{"compound": "ZrSnS₄(110) slab", "space_group": "Imma, orthorhombic", "system": "5.1 Å thick film", "method": "DFT-PBEsol", "ionization energy [eV]": 5.79}
{"compound": "wurtzite CdS", "space_group": "P63mc", "system": "(11-20) surface, 4.2 Å film", "method": "PET-OMat-S+D3(BJ) (machine-learned potential)", "E_surf [J m⁻²]": 0.47}
{"compound": "coccinite (mercuric iodide)", "system": "sheet, 3L", "method": "r2SCAN+D3(BJ)", "hole effective mass (harmonic mean over directions) [m_e]": 0.601}
{"compound": "GaAl2BN4", "space_group": "Fmm2", "system": "neutral Ga-on-Al antisite (site 1 of 2), 32-atom cell, from the pure elements", "method": "PET-OMat-S (machine-learned potential)", "ΔEf [eV]": 1.85}
{"compound": "MoNi4", "space_group": "I4/m", "system": "(110) surface, 12.2 Å film", "method": "DFT (LDA)", "density of states within about 0.2 eV of the Fermi energy [states/eV per atom]": 1.084}
{"compound": "TiSnS₄", "system": "sheet", "method": "DFT-PBEsol", "remark": "doubtful", "workfunction [eV]": 6.40}
{"compound": "InAlN₂(112̄0) slab", "space_group": "P3m1, trigonal", "system": "10.0 Å thick film", "method": "DFT-r2SCAN", "electron affinity [eV]": 4.13}
{"compound": "TiNbAlC(112̄0) slab", "space_group": "P6̄m2, hexagonal", "system": "6.1 Å thick film", "method": "PET-OMAD-S (machine-learned potential)", "E_surf [J m⁻²]": 2.63}
{"compound": "CoPd", "space_group": "P63/mmc", "system": "(10-10) surface, 9.2 Å film", "method": "DFT-PBEsol", "mean nearest-neighbour distance [angstrom]": 2.506, "distance between the top and bottom atomic planes of the slab [angstrom]": 8.318, "minimum nearest-neighbour distance [angstrom]": 2.455}
{"compound": "ε-Ti2N", "space_group": "P42/mnm", "method": "DFT-PBE", "cell volume per atom [Å3/atom]": 12.4, "measured": "volume = 12.37 Å³/atom (diffraction)"}
{"compound": "SbNbSe4", "space_group": "P2/m", "method": "PBE+D3(BJ)", "bulk modulus K [GPa]": 39}
{"compound": "MoSeTe", "space_group": "R3m", "system": "sheet, 1 layer", "method": "DFT (LDA)", "cleavage energy [J m⁻²]": 0.27}
{"compound": "BiSbSeTe₂", "space_group": "Pm, monoclinic", "system": "sheet, 1-layer", "method": "MACE-MPA-0+D3(BJ) (machine-learned potential)", "formation energy per atom [eV per atom]": -0.17}
{"compound": "zinc-blende BP", "space_group": "F-43m", "system": "(110) surface, 14.4 Å film", "method": "DFT-r2SCAN", "electron affinity [eV]": 5.08}
{"compound": "3R-tungsten disulfide", "space_group": "R3m, rhombohedral", "system": "sheet, 1-layer", "method": "PBE+D3(BJ)", "electron affinity [eV]": 3.73}
{"compound": "Cd₂ZnS₃(100) slab", "space_group": "C2, monoclinic", "system": "18.0 Å thick film", "method": "r2SCAN+D4", "remark": "doubtful: it includes the strain energy of another functional's geometry", "E_surf [J m⁻²]": 0.58}
{"compound": "gallium phosphide(110) slab", "system": "7.8 Å thick film", "method": "DFT (LDA)", "ionization energy [eV]": 5.46, "measured": "ionisation energy = 6.01 eV ((110) face)"}
{"compound": "alpha-cristobalite-like carbon dioxide(100) slab", "system": "8.1 Å thick film", "method": "DFT-r2SCAN", "computed band gap [eV]": 5.35}
{"compound": "1T-titanium diselenide", "space_group": "P3̄m1, trigonal", "system": "As at the Se position (AsSe), with 5.56% arsenic", "method": "vdW-DF-C09", "density of states within about 0.4 eV of the Fermi energy [states/eV per atom]": 0.297}
{"compound": "PtBiSb", "space_group": "R3, rhombohedral", "system": "In at the Bi position (InBi) (site 1 of 2), with 25% indium", "method": "DFT-r2SCAN", "density of states within about 0.4 eV of the Fermi energy [states/eV per atom]": 0.415}
{"compound": "LiGaS2", "space_group": "Pmn21", "system": "(100) surface, 17.1 Å film", "method": "DFT-r2SCAN", "remark": "doubtful: it includes the strain energy of another functional's geometry", "E_surf [J m⁻²]": 0.40}
{"compound": "thallium bismuth telluride", "system": "(11-20) film, ~11 Å thick, outermost Bi replaced by Sc", "method": "DFT-PBE", "electron affinity [eV]": 3.94}
{"compound": "Ca4Ag2PbBi", "space_group": "R-3m", "system": "Au substituting for Ag, 1 in 8", "method": "PET-MAD-S 1.6 (machine-learned potential)", "energy of substitution [eV]": -0.97}
{"compound": "GaB3As3Sb", "space_group": "Pmm2", "system": "boron-site zinc (site 2 of 3), site fraction 1/12", "method": "DFT-PBEsol", "energy of substitution [eV]": -0.43}